formula & space group & lab value & theory & mean atomic volume [Å3/atom] \\
\hline
InN (indium nitride) & F$\bar{4}$3m & InN (P63mc): volume = 15.39 Å³/atom (diffraction) & rVV10 & 16 \\
MoZrW$_2$C$_4$ & P2/m & - & HSE06 & 11 \\
ordered In$_{0.25}$Sc$_{0.25}$Al$_{0.5}$N & P3m1 & - & PBEsol & 13 \\
MnCo$_6$Ga$_6$ & Immm & - & r2SCAN & 13 \\